Calculated properties

1. Ti₈Fe₂ZnCd in I4/mmm, under uniaxial strain of +0.75% in the [001] direction: PBEsol mean density of states in a window of roughly ±0.4 eV centred on EF 0.813 states/eV per atom, elastic strain energy 0.315 meV/atom, longitudinal stress in uniaxial tension (+) or compression (−) 0.752 GPa
2. BiNbO₄ in I4₁/amd: LDA calculated minimum direct band gap 3.199 eV; vs lab value: BiNbO4 (P-1): band gap 3.36 eV (powder, diffuse reflectance)
3. GaIn₄As₃Sb₂ in R3m: r2SCAN (remark: without LO-TO splitting) ω_max(Γ) 246 1/cm
4. NaCdTeI in R3m: PET-OMAD-S (machine-learned potential) ΔEf -0.7 eV atom⁻¹
5. MgCu₂SiS₄ in I4̄2m, biaxially strained by +1.5% in the (001) plane: HSE06 calculated energy gap 2.9 eV; vs lab value: unstrained MgCu2SiS4 (Pmn21): band gap 3.2 eV (powder, UV/Vis/NIR diffuse reflectance)
6. Ir2PdSi2 in P4/mbm: PBEsol mean density of states in a window of roughly ±0.2 eV centred on EF 0.335 states/eV per atom, Voigt–Reuss–Hill shear modulus 78.95 GPa, Young's modulus (Voigt–Reuss–Hill average) 215.1 GPa, elastic stiffness constant C11 351.2 GPa, elastic stiffness constant C12 255.3 GPa, elastic stiffness constant C13 153.8 GPa
7. Cd₃ZnTe₄ in Amm2, under uniaxial strain of -1.5% in the [100] direction: PBE0-1/3 calculated energy gap 2.7 eV
8. Sc2PdAu in Fm-3m: RPA@r²SCAN ΔEf -0.8 eV atom⁻¹